Simulation summary

2H-WSSe, 2D sheet, 3-layer slab by HSE06@PBE -> theoretical band gap 0.9 eV; vs observed: WSSe (P3m1): optical gap 1.84 eV (film, 1 layer, photoluminescence band centre)
AuCuSn2 (space group P312), (11-20) surface, 11.0 Å film by PET-OMAD-S (machine-learned potential) -> surface energy 0.8 J/m²
NbS₂ (space group P6₃mc) by DFT (PBEsol) -> density of states within about 0.2 eV of the Fermi level 0.556 states/eV per atom
FeB-type ZrGe by AM05 (remark: doubtful) -> density of states within about 0.2 eV of the Fermi level 0.226 states/eV per atom
ordered Mg₀.₅Zn₀.₅O(112̄0) (space group R3̄m), 7.5 Å thick by MACE-MPA-0 (machine-learned potential) -> surface energy 1.7 J/m²
Zr2HfSiO8 (space group Cmm2), neutral Zr vacancy (site 2 of 2), 24-atom cell, from the pure elements by DFT (PBE) -> formation energy 14.2 eV
TaNb₂Se₆ (space group C2/m) by PET-OMAD-S (machine-learned potential) (remark: doubtful: it includes the strain energy of another functional's geometry) -> formation energy -0.8 eV per atom
GeSi2 (space group P-1), neutral Ge vacancy (next to 2 Ge and 2 Si), 24-atom cell by PBE+D2 -> net spin moment of the cell 0.035 μB, largest spin moment on one atom 0.006 μB
ordered ZnS₀.₅Se₀.₅(010) (space group Cm), 3.9 Å thick by PBE0@PBE -> electron affinity 2.5 eV
ordered In₀.₈Ga₀.₂Sb (space group R3m) by WC (remark: doubtful) -> density of states within about 0.4 eV of the Fermi level 0.058 states/eV per atom
Si₄Ge₃C (space group P4̄3m), As incorporated on the Ge sublattice, site fraction 1/24 by DFT-LDA -> lattice constant a 5.195 Å, mean distance from the doped site to its 4 nearest neighbours 2.386 Å, change in volume per atom 0.051 %
ScBN₂ (space group Pmn2₁) by DFT (PBEsol) (remark: doubtful) -> mean electronic relative permittivity 7.992
HfSnS2Se2 (space group P3m1), neutral Sn-on-S antisite (next to 3 Sn), 24-atom cell by HSEsol -> theoretical gap between filled and empty levels 0.000 eV
Hf₄Nb₂CN₅ (space group P3m1) by DFT (PBE) -> density of states within about 0.4 eV of the Fermi level 0.295 states/eV per atom
ordered In₀.₅Ga₀.₅N(010) (space group Cm), 15.1 Å thick by DFT (PBEsol) -> mean distance to the nearest neighbour 1.972 Å, distance between the film's outermost nuclei 13.64 Å, shortest distance between two atoms 1.841 Å
ordered Sc₀.₂₅In₀.₅Ga₀.₂₅N (space group Cmmm) by DFT (PBE) (remark: doubtful: the cell's symmetry or starting geometry may have kept it from a lower structure) -> mean distance to the nearest neighbour 2.233 Å, mean distance from Ga to its 6 nearest neighbours 2.269 Å
CdGeP₂(112̄0) (space group R3m), 8.0 Å thick by DFT (PBEsol) -> surface energy 0.4 J/m²
Cs₂PtIBr₃ (space group Amm2), Te incorporated on the I sublattice, site fraction 1/4 by DFT (PBEsol) -> lattice constant a 4.903 Å, lattice constant b 11.38 Å, lattice constant c 10.63 Å, mean distance from the doped site to its nearest neighbour 2.521 Å, change in volume per atom 0.375 %
IrPtRh₂Ni₂Al₆ (space group I4mm) by DFT-LDA (remark: doubtful: it includes the strain energy of another functional's geometry) -> energy of mixing from IrRhNiAl3 and PtRhNiAl3 in the P4mm structure 4.098 meV/atom
Zr₄TaC₅ (space group I4/mmm) by SevenNet-l3i5 (machine-learned potential) -> elastic constant C44 134.0 GPa, Poisson's ratio (Hill average) 0.233, longitudinal speed of sound in a polycrystal 7.516 km/s, transverse speed of sound in a polycrystal 4.435 km/s, elastic Debye temperature 626.0 K
CoFe₂(010) (space group Cmmm), 11.8 Å thick by DFT-LDA (remark: doubtful) -> density of states within about 0.2 eV of the Fermi level 0.741 states/eV per atom, spin polarisation near the Fermi level -29.33 %
GeS (space group R3m) by AM05 -> theoretical widest gap near the Fermi level 0.235 eV, theoretical gap between filled and empty levels 0.235 eV; vs observed: GeS (Pnma): band gap 1.6 eV
ε-Hf₃N₂(112̄0), 8.0 Å thick by DFT (r2SCAN) -> density of states within about 0.2 eV of the Fermi level 0.552 states/eV per atom
SnCuO₂ (space group P4mm), 2D sheet, 3-layer slab by DFT-LDA (remark: doubtful) -> density of states within about 0.2 eV of the Fermi level 0.487 states/eV per atom